Tb6Br7 (C2/m): calculated and measured properties

Volume: calculated: r2SCAN+rVV10 29.5 Å³/atom | expt.: 29.15 Å³/atom (diffraction)